Benchmark for K2CuSi4O10 (P21/m)

### Density
| source | value | notes |
|---|---|---|
| r²SCAN+U | 2.86 g/cm³ | calculated |
| r2SCAN meta-GGA | 2.86 g/cm³ | calculated |
| measured | 2.86 g/cm³ | single crystal, measured density |

### Volume
| source | value | notes |
|---|---|---|
| r2SCAN meta-GGA | 14.13 Å³/atom | calculated |
| r²SCAN+U | 14.14 Å³/atom | calculated |
| measured | 14.14 Å³/atom | diffraction |